Computed values

Al₄N₃P (space group #156); MACE-MPA-0 (machine-learned potential); elastic constant C44: 71.65 GPa; Poisson's ratio (Hill average): 0.288; Vickers hardness (empirical estimate): 11.08 GPa; longitudinal speed of sound in a polycrystal: 9.163 km/s; transverse speed of sound in a polycrystal: 5.003 km/s; elastic Debye temperature: 709.9 K
Lu₂C₃N₆ (space group #155); GGA-PBEsol; volume: 15.0 Å³ per atom [expt.: volume 15.16 Å³/atom (293 K, diffraction)]
CoBi (space group P63/mmc); GGA-PBEsol; volume: 18.0 Å³ per atom
Cr2Ni3AuPd2 (space group Fmmm); GGA-PBEsol; density: 11.11 g/cm³; mean distance to the nearest neighbour: 2.619 Å; lattice constant a: 7.383 Å; lattice constant b: 7.432 Å; lattice constant c: 7.520 Å; mean distance from Au to its 12 nearest neighbours: 2.632 Å
CdGaAsS (space group R3m); r²SCAN; lattice constant a: 4.051 Å; lattice constant c: 20.23 Å; density: 5.012 g/cm³; mean distance to the nearest neighbour: 2.419 Å; shortest distance from As to its first shell of neighbours: 2.461 Å; longest distance from As to its first shell of neighbours: 2.610 Å
RhCaO₆Br (space group #149); SevenNet-0 (machine-learned potential); bulk modulus: 79 GPa
ordered Al₀.₅In₀.₅O (space group #107); DFT-LDA; mean electron effective mass: 0.26 electron masses
lead cadmium tin sulfide (Pb₃CdSnS₅) (space group #160), ε_[0001] = -0.5%, uniaxial; PET-OMat-S (machine-learned potential) (remark: without LO-TO splitting); highest zone-center phonon frequency: 239 cm⁻¹
AgPS (space group #62), at p = 4.5 GPa; GGA-PBEsol; lowest optical phonon at the zone centre (negative if imaginary): -52.22 cm⁻¹
SiSe2 (space group Pa-3); LDA+SOC; density of states within about 0.4 eV of the Fermi level: 0.407 states/eV per atom
ordered Cd₀.₂Hg₀.₄Zn₀.₄Te (space group #119); Stillinger-Weber (force field); shear modulus (Hill average): 17.56 GPa; Young's modulus (Hill average): 46.79 GPa; elastic constant C11: 76.10 GPa; elastic constant C12: 29.17 GPa; elastic constant C13: 36.20 GPa; elastic constant C33: 63.39 GPa
AlNbO4 (space group F-43m); BLYP; shear modulus (Hill average): 20.94 GPa; Young's modulus (Hill average): 58.26 GPa; elastic constant C11: 107.2 GPa; elastic constant C12: 80.45 GPa; elastic constant C44: 28.28 GPa
lanthanum gallium selenide (LaGaSe₂) (space group #31); optB88-vdW (remark: doubtful); mean electron effective mass: 0.59 electron masses
C15 Cr₂Nb, (001)-plane biaxial strain: +1.5%; DFT-LDA (remark: without LO-TO splitting); highest zone-center phonon frequency: 423 cm⁻¹
zirconium platinum selenide (Zr₃PtSe₈) (space group #164); r2SCAN+D3(BJ) (remark: without LO-TO splitting); highest zone-center phonon frequency: 269 cm⁻¹
magnesium silver indium selenide (MgAgInSe₃) (space group #8); r²SCAN (remark: doubtful); hole mass (harmonic mean over directions): 0.867 m_e